DFT results

| Compound | Space group | Theory | Result | measured |
|---|---|---|---|---|
| monoclinic Pb3Ge7C2 | Cm | PBEsol | theoretical band gap 0.00 eV | - |
| S phase (Al2CuMg) | - | PET-OMAD-S (machine-learned potential) | volume 16.2 Å³/atom | volume = 16.55 Å³/atom (diffraction) |